Simulation summary

HSEsol predicts that ZrSnSe4 (P2/m) has a volume per atom of 26.1 Å³/atom.
r2SCAN gives the (010) surface of Zn8MnTa15N32 (P1) an E_surf of 1.40 J/m².
r2SCAN predicts that ordered Hf₀.₅Zr₀.₅C(110) surface (P4/mmm, No. 123) has an E_surf of 1.78 J/m².
r2SCAN predicts that Na₇Ti₁₆O₃₂ (I4̄2m, No. 121) has an elongation of the crystal's equilibrium form of 1.04, a flatness of the equilibrium crystal habit of 1, a percentage of total facet area from the dominant form in the equilibrium morphology of 42 %, a weighted surface energy of the Wulff shape of 0.923 J/m², a 5 nm particle formation energy of -2.927 eV per atom and a Wulff crystal sphericity of 0.92.
HSE06 gives Sr3MgGe2O8 (C2/c) a theoretical minimum direct energy gap of 5.66 eV.
r2SCAN gives Mg₂MnGa₃(110) surface (Cmcm, No. 63) an E_surf of 0.83 J/m².
r2SCAN predicts that ZnIn₂SnO₆(101̄7) surface (R3, No. 146) has an E_surf of 1.21 J/m².
r2SCAN predicts that BaAl2Si2O8 (C2/c) has a theoretical band-gap energy of 5.53 eV.
an optimally tuned hybrid with spin-orbit coupling gives CuCdAlTe₃ (I4̄2d, No. 122) a theoretical band-gap energy of 2.07 eV.
r²SCAN+rVV10 predicts that SrInBi₂(211) surface (P4/mmm, No. 123) (remark: perhaps lowered by a distortion) has an E_surf of 0.54 J/m².
the study of a defect (r²SCAN+rVV10, against HSE06's band edges) gives the Se interstitial (Seᵢ) in AuO (C2/m, No. 12) a formation energy of the defect with the Fermi level at mid-gap, under growth conditions that favour it of 3.40 eV and an interstitial formation energy at mid-gap (elemental reference) of 1.61 eV.
r2SCAN gives Cu₂InO₄ (I4₁/a, No. 88) a ρ of 7.04 g/cm3, a formation energy with respect to competing phases of 2 meV atom⁻¹ and a cohesive energy (E_coh) of 4.18 eV per atom.
r2SCAN predicts that a (011̄2) slab of indium sulfide (In₂S₃) (R3̄c, No. 167) (remark: on (01−12), next to In and S) has a r2SCAN H₂(g) dissociative chemisorption barrier of 0.74 eV, a H₂ dissociation barrier relative to the adsorbed molecule at the r2SCAN level of 0.80 eV and a r2SCAN transition-state energy for H₂ dissociation of 0.74 eV.
r2SCAN gives Ti3GeO8 (C222) a ρ of 4.25 g/cm3, a formation energy with respect to competing phases of 29 meV atom⁻¹ and a cohesive energy (E_coh) of 6.29 eV per atom.
r2SCAN predicts that Ti3Co2In3 (P-62m) has a theoretical band-gap energy of 0.00 eV.
RPBE predicts that FeB-type hafnium monosilicide(210) surface has a RPBE ΔE_ads(*H) of -0.05 eV, a RPBE ΔE_ads(*Cl) of -1.49 eV and a DFT-RPBE ΔΔE_ads(H − Cl) of 1.44 eV.
HSE06 predicts that terbium pentaphosphide (TbP₅) (P2₁/m, No. 11) has a ρ of 4.27 g/cm3.
PBEsol predicts that Mg₃Ti₉O₂₀ (Cm, No. 8) has a modulus of rigidity of 71 GPa and a Young's modulus E of 186 GPa.
a hydrogen-like model (on r²SCAN's band mass) predicts that the C interstitial (Cᵢ) in c-indium oxide (remark: a hydrogen-like estimate) has a donor ionisation energy (EC − ED) of 0.03 eV.
r2SCAN gives the (11-1) surface of ZnSiAsP (Cc) an E_surf of 0.96 J/m².
a learned potential, on slabs that it relaxed and DFT didn't predicts that HfTi3Sb2 (I4mm) has a mean surface energy γ of the equilibrium morphology (slabs relaxed by ML force field, not by DFT) of 1.61 J/m², a surface area share of the dominant form in the equilibrium morphology (slabs relaxed by ML potential, not DFT) of 47 %, an equilibrium crystal shape (ECS) flatness (slabs relaxed by ML potential, not DFT) of 1.073, an elongation of the Wulff polyhedron based on surface slabs relaxed by a machine-learned force field instead of DFT of 1 and an ECS sphericity from MLFF-relaxed slabs without DFT relaxation of 0.93.
r2SCAN predicts that the (001) surface of orthorhombic BaSi2 (Pnma) has an E_surf of 0.48 J/m².
When NaInSi2O6 (C2/c) is measured, the density is 4.13 g/cm³ (pyroxene, calculated from X-ray cell). HSE06 predicts that NaInSi₂O₆ pyroxene has a theoretical minimum direct energy gap of 5.70 eV, a theoretical band gap including spin-orbit coupling of 5.58 eV, a ρ of 4.11 g/cm3 and a formation energy with respect to competing phases of -13 meV atom⁻¹.
r2SCAN predicts that SnIrO₄ (P2₁/c, No. 14) has a ρ of 9.09 g/cm3, a formation energy with respect to competing phases of 53 meV atom⁻¹ and a cohesive energy (E_coh) of 4.98 eV per atom.
r2SCAN predicts that Sc₂Al₃ (Fdd2, No. 43) has a ρ of 2.95 g/cm3, a formation energy with respect to competing phases of 58 meV atom⁻¹, a cohesive energy (E_coh) of 4.22 eV per atom and a density of states at the Fermi energy of 0.72 per eV per atom.
As measured, TlScS2 (P63/mmc) has a band gap of 1.51 eV (optical). HSE06 gives TlScS2 (R-3m) a theoretical band-gap energy of 1.30 eV.
Measurements on Ba (Im-3m) find a bulk modulus of 10.3 GPa (bcc). r2SCAN predicts that bcc barium has a bulk modulus B of 8 GPa.
HSE06 predicts that Zn₂GaO₂N (P6₃mc, No. 186) has a theoretical band-gap energy of 2.50 eV.
r2SCAN predicts that Ti₇Nb(CO₃)₁₆ (P1̄, No. 2) (remark: the magnetic order is undecided) has a highest magnetic moment on any atom of 0.06 μB, a magnetic polarization J of 0.01 T and a Fermi-level spin polarization magnitude of 30 %.
r2SCAN gives cubic perovskite CsAuCl₃ a ΔEf of -1.21 eV per atom.
Experimentally, Bi2O2Se (I4/mmm) has an electron mass of 0.17 m_e (tetragonal anti-ThCr2Si2 type, single crystal, in the basal plane, Shubnikov-de Haas). r2SCAN gives bismuth oxyselenide (Bi₂O₂Se) (I4/mmm, No. 139) an electron DOS mass of 0.21 mₑ, a density of states effective mass of holes mdh of 3.67 mₑ, a smallest vertical gap to the next band up among states near the conduction band edge of 3.59 eV, an effective electron mass mn* in the direction of lowest mass of 0.15 mₑ, an effective electron mass mn* in the direction of largest mass of 0.42 mₑ and an abs(Ec↑ − Ec↓) of 0.00 eV.
HSE06 gives CaBiO₃ (P2₁/c, No. 14) a theoretical minimum direct energy gap of 2.25 eV.